## ordered Cd0.5Mg0.5S0.75Se0.25 (space group Pmm2)
DFT (r2SCAN) results
lattice constant a: 4.133 Å
lattice constant b: 4.142 Å
lattice constant c: 11.60 Å
density: 3.751 g/cm³
mean distance to the nearest neighbour: 2.495 Å
shortest distance from Se to its first shell of neighbours: 2.555 Å

## Li2KSb (space group Amm2)
DFT (PBEsol) results
remark: doubtful
lattice constant a: 6.042 Å
lattice constant b: 4.723 Å

## Sr4SSe3 (space group P4/mmm)
DFT (r2SCAN) results
lattice constant a: 4.398 Å
lattice constant c: 12.43 Å
density: 4.277 g/cm³
mean distance to the nearest neighbour: 3.077 Å

## Co2ZrAs2 (space group I4/mmm)
DFT (r2SCAN) results
lattice constant a: 3.838 Å
lattice constant c: 9.866 Å
density: 8.204 g/cm³
mean distance to the nearest neighbour: 2.417 Å

## RuIn3 (space group P42/mnm), +1% biaxial strain in the (110) plane
DFT (r2SCAN) results
lattice constant a: 7.034 Å
lattice constant c: 7.372 Å
density: 8.115 g/cm³
mean distance to the nearest neighbour: 2.679 Å
shortest distance from Ru to its first shell of neighbours: 2.639 Å
longest distance from Ru to its first shell of neighbours: 3.133 Å
measured: unstrained RuIn3 (P42/mnm): a = 7.003, c = 7.247 Å (diffraction)

## ordered Sn0.4Ge0.2Si0.4 (space group R-3m)
DFT (r2SCAN) results
lattice constant a: 4.182 Å
lattice constant c: 51.93 Å
density: 4.640 g/cm³
mean distance to the nearest neighbour: 2.499 Å
shortest distance from Sn to its first shell of neighbours: 2.592 Å
longest distance from Sn to its first shell of neighbours: 2.829 Å

## Al2ZnCu4Ti (space group P4/mmm)
DFT (r2SCAN) results
lattice constant a: 4.030 Å
lattice constant c: 6.476 Å
density: 6.654 g/cm³
mean distance to the nearest neighbour: 2.565 Å

## ZrTa3C4 (space group Cmmm)
DFT (r2SCAN) results
lattice constant a: 6.390 Å
lattice constant b: 9.039 Å
lattice constant c: 3.191 Å
density: 12.29 g/cm³
mean distance to the nearest neighbour: 2.239 Å

## NbSnSe2 (space group P-6m2)
DFT (r2SCAN) results
lattice constant a: 3.452 Å
lattice constant c: 9.195 Å
density: 6.465 g/cm³
mean distance to the nearest neighbour: 2.680 Å
mean distance from Nb to its 6 nearest neighbours: 2.595 Å

## ordered GaP0.25As0.25Sb0.5 (space group Amm2)
DFT (r2SCAN) results
lattice constant a: 4.132 Å
lattice constant b: 8.265 Å
lattice constant c: 11.71 Å
density: 5.217 g/cm³
mean distance to the nearest neighbour: 2.482 Å

## ordered In0.25Al0.75N (space group P3m1), at p = 16 GPa
DFT (r2SCAN) results
lattice constant a: 3.123 Å
lattice constant c: 10.23 Å
density: 4.840 g/cm³
mean distance to the nearest neighbour: 1.867 Å
shortest distance from N to its first shell of neighbours: 1.824 Å
longest distance from N to its first shell of neighbours: 2.029 Å

## Sn2ZrS5Se (space group P3m1), (0001)-plane biaxial strain: +0.8%
r²SCAN+D3(BJ) results
lattice constant a: 3.720 Å
lattice constant c: 17.78 Å
density: 4.425 g/cm³
mean distance to the nearest neighbour: 2.593 Å
shortest distance from Se to its first shell of neighbours: 2.678 Å
longest distance from Se to its first shell of neighbours: 2.678 Å

## ordered Si0.5Ge0.25Sn0.25 (space group Cm), uniaxially strained by -0.5% along [010]
DFT (r2SCAN) results
lattice constant a: 14.74 Å
lattice constant b: 4.061 Å
lattice constant c: 6.708 Å
density: 4.120 g/cm³
mean distance to the nearest neighbour: 2.442 Å
shortest distance from Si to its first shell of neighbours: 2.365 Å

## Pb4SnS3Te2 (space group Imm2)
DFT (r2SCAN) results
lattice constant a: 4.347 Å
lattice constant b: 6.236 Å

## ordered Mg0.6Hg0.4Te (space group R3m), at p = 4 GPa
hybrid DFT (HSE06) results
lattice constant a: 4.487 Å
lattice constant c: 54.27 Å
density: 5.855 g/cm³
mean distance to the nearest neighbour: 2.727 Å
shortest distance from Hg to its first shell of neighbours: 2.760 Å
longest distance from Hg to its first shell of neighbours: 2.771 Å

## Ca2BaP2 (space group P-3m1), uniaxially strained by +3% along [11-20]
DFT (r2SCAN) results
lattice constant a: 4.769 Å
lattice constant c: 7.784 Å
density: 2.970 g/cm³
mean distance to the nearest neighbour: 2.973 Å
shortest distance from Ba to its first shell of neighbours: 3.372 Å
longest distance from Ba to its first shell of neighbours: 3.467 Å

## cubic antiperovskite AuCa3N
DFT (r2SCAN) results
lattice constant a: 4.804 Å
density: 4.961 g/cm³
mean distance to the nearest neighbour: 2.601 Å
measured: a = 4.822 Å (diffraction)

## Ti2Ba3S6 (space group I4/mmm), (001)-plane biaxial strain: -0.5%
DFT (PBEsol) results
lattice constant a: 4.696 Å
lattice constant c: 24.33 Å
density: 4.335 g/cm³
mean distance to the nearest neighbour: 2.552 Å
shortest distance from Ba to its first shell of neighbours: 3.114 Å
longest distance from Ba to its first shell of neighbours: 3.775 Å

## GaCu2BTe4 (space group I-4)
DFT (r2SCAN) results
lattice constant a: 5.844 Å
lattice constant c: 11.44 Å
density: 6.102 g/cm³
mean distance to the nearest neighbour: 2.415 Å
shortest distance from Ga to its first shell of neighbours: 2.631 Å
longest distance from Ga to its first shell of neighbours: 2.631 Å

## Y2C electride
DFT (r2SCAN) results
lattice constant a: 3.620 Å
lattice constant c: 18.36 Å
density: 4.537 g/cm³
mean distance to the nearest neighbour: 2.487 Å
measured: a = 3.617, c = 17.96 Å (anti-CdCl2 type)

## wurtzite MgSe (space group P63mc), +0.75% uniaxial strain along [1-100]
DFT (r2SCAN) results
lattice constant a: 4.236 Å
lattice constant c: 6.792 Å
density: 3.267 g/cm³
mean distance to the nearest neighbour: 2.572 Å
shortest distance from Mg to its first shell of neighbours: 2.572 Å
longest distance from Mg to its first shell of neighbours: 2.578 Å
measured: unstrained MgSe (hexagonal, P63mc): a = 4.145, c = 6.723 Å; unstrained MgSe (phase not stated): density = 4.21 g/cm³

## NbTaSnO6 (space group Cm), (001)-plane biaxial strain: -1%
hybrid DFT (HSE06) results
lattice constant a: 9.850 Å
lattice constant b: 3.800 Å
lattice constant c: 7.790 Å
density: 6.011 g/cm³
mean distance to the nearest neighbour: 1.890 Å
shortest distance from Sn to its first shell of neighbours: 2.148 Å

## YBi3O4Se2 (space group Amm2), -0.5% biaxial strain in the (001) plane
DFT (r2SCAN) results
lattice constant a: 5.447 Å
lattice constant b: 5.447 Å
lattice constant c: 12.28 Å
density: 8.548 g/cm³
mean distance to the nearest neighbour: 2.459 Å
shortest distance from Se to its first shell of neighbours: 3.180 Å

## Mo2WSTe3Se2 (space group Cm), (001)-plane biaxial strain: -1.5%
r²SCAN+rVV10 results
lattice constant a: 17.28 Å
lattice constant b: 3.344 Å
lattice constant c: 7.269 Å
density: 7.675 g/cm³
mean distance to the nearest neighbour: 2.542 Å
shortest distance from Mo to its first shell of neighbours: 2.396 Å